DFT-HSE06 predicts that Bi2O2S (Pnnm) has a calculated bandgap energy of 1.54 eV.
DFT-PBEsol gives RuIrCo (P3m1) (at 12 GPa) a unit cell dimension a of 2.636 Å, a c of 12.26 Å, a density ρ of 15.86 g cm⁻³, a mean distance to the closest neighbouring atom of 2.522 Å, a shortest bond length from Ru to its first coordination sphere of 2.488 Å and a longest Ru–neighbour distance in the first coordination sphere of 2.644 Å.
MEAM (force field) predicts that Co5Fe4 (I4/mmm, no. 139) has a volume of 11.5 Å³ per atom.
DFT-PBEsol gives GaAlCo4Nb2 (P4/mmm, no. 123) (P4/mmm ordering, 33% unlike pairs) a volume of 12.5 Å³ per atom.
GW (G₀W₀@r²SCAN) gives C5H5ClIN (P2_1/m, no. 11) (-1.5% [001] uniaxial strain) a calculated bandgap energy of 4.64 eV.
When Fe3Ge (hexagonal D0_19 (ε), P63/mmc) is measured, a = 5.19, c = 4.22 Å. DFT-PBEsol predicts that hexagonal Fe3Ge (magnetic configuration: parallel) has a unit cell dimension a of 5.058 Å, a c of 4.141 Å, a density ρ of 8.695 g cm⁻³ and a mean distance to the closest neighbouring atom of 2.481 Å.
DFT-HSE06 predicts that Al5PSb4 (I-4, no. 82) (P = 3 GPa) has a volume of 26.1 Å³ per atom.
AK13 predicts that AsSeI (C2/m, no. 12) has an average high-frequency dielectric constant of 9.993 and an isotropically averaged refractive index n(λ → ∞) of 3.161.
Hartree-Fock gives Hg4MgSeTe4 (Imm2, no. 44) (using the CdHg4SeTe4 cell parameters) a calculated bandgap energy of 5.68 eV.
DFT-PBEsol gives Sn4Ti2SrBaO12 (I4mm, no. 107) (biaxial ε_∥ = -1%, (001) plane) a calculated bandgap energy of 1.14 eV.
HSE03 predicts that Pb2RuBiO6 (Fm-3m) has a net magnetic moment μ of 0.30 μB/atom.
DFT-HSE06 gives MoHfTi2C4 (C2/m, no. 12) (biaxial ε_∥ = +0.75%, (001) plane) a calculated bandgap energy of 0.00 eV.
PET-OMat-S (machine-learned potential) gives PdCo (Pmma, no. 51) (P = 20 GPa) a volume of 11.9 Å³ per atom.
DFT-r2SCAN gives TaTi3C2Ge2 (Pmm2) a R at 589 nm of 47.04 %, a real part of the complex refractive index at 589 nm of 3.610, an extinction coefficient at 589 nm of 2.452, a real part of the complex refractive index at 193 nm of 1.612 and an extinction coefficient at 193 nm of 2.418.
sX-LDA predicts that SrPdAs (P-6m2) (remark: doubtful: the average over energy may be far from the value at the Fermi level itself, and can even change the other way) has an electronic density of states near the Fermi level (within about 0.2 eV) of 0.412 states/eV per atom.
Experimentally, Co2Ge (P63/mmc) has a density of 8.91 g/cm³ (hexagonal) and a = 3.92, c = 5 Å (NiAs type). DFT-r2SCAN gives hexagonal Co2Ge (P6_3/mmc, no. 194) a density ρ of 9.441 g cm⁻³, a mean distance to the closest neighbouring atom of 2.347 Å, a unit cell dimension a of 3.957 Å, a c of 4.941 Å and a mean distance between the Co site and its first-shell neighbors of 2.539 Å.
DFT-PBEsol gives MgMnCu2N (P4/mmm) (remark: not the ground state) a density ρ of 6.142 g cm⁻³, a mean distance to the closest neighbouring atom of 2.103 Å, a unit cell dimension a of 3.952 Å, a c of 3.815 Å and a mean bond length between the Cu site and its 2 nearest neighbours of 1.976 Å.
rev-vdW-DF2 predicts that PbAsSe (Pnna, no. 52) has a volume of 29.5 Å³ per atom.
When C12H9NOS2 (P21/c) at ambient pressure is measured, the volume is 11.04 Å³/atom (100 K, diffraction). r²SCAN+D3(BJ) gives C12H9NOS2 (P2_1/c, no. 14) (P = 1 GPa) a volume of 10.0 Å³ per atom.
HISS+SOC gives Cd2HgSSe2 (Imm2, no. 44) a calculated bandgap energy of 1.36 eV.
AM05 predicts that Pd3GdB (Pm-3m, no. 221) has an electronic density of states near the Fermi level (within about 0.2 eV) of 0.753 states/eV per atom and a spin polarization near the Fermi level of -11.31 %.
DFT-PBEsol gives Pt7AuSn (Imm2) an electronic density of states near the Fermi level (within about 0.2 eV) of 0.911 states/eV per atom.
DFT (LDA) predicts that CuInCsSe2 (Cmme, no. 67) (remark: doubtful: it includes the strain energy of another functional's geometry) has an enthalpy of formation of -0.40 eV/atom.
r²SCAN+rVV10 gives InMnI3 (C2/m) a net magnetic moment μ of 1.00 μB/atom.